Calculated properties

| compound | space group | system | functional | calculated lowest direct bandgap [eV] | observed |
|---|---|---|---|---|---|
| rhombohedral germanium selenide | R3m, no. 160 | +2% (0001) biaxial strain, out-of-plane dimension fixed | GW (G₀W₀@PBE) | 0.314 | unstrained GeSe (Pnma): smallest direct gap 1.15 eV (single crystal, room-temperature absorption) |
| Rb₃TaO₈ | I4̄2m, no. 121 | fixed K₃TaO₈ cell | LAK | 4.420 | - |
| LiBiO₃ (lithium bismuthate) | R3̄, no. 148 | - | HSE06@PBE | 2.572 | LiBiO3 (Pccn): optical gap 1.7 eV (diffuse reflectance) |
| Ba₃Ti₂SnO₉ | Cmmm, no. 65 | - | PBE | 2.348 | - |
| LiNaO | P4/nmm | -2.4% biaxial strain in the (001) plane, other dimensions held | WC | 3.511 | - |
| AuLi₅Cl₆ | R3, no. 146 | - | PBEsol+D3 | 2.598 | - |
| HfTiZr2O8 | I-42m | - | HSE06 | 5.176 | - |
| Hf₃Zr₃Ti₂O₁₆ | C2, no. 5 | biaxial ε∥ = +1%, (010) plane | PBEsol | 3.377 | - |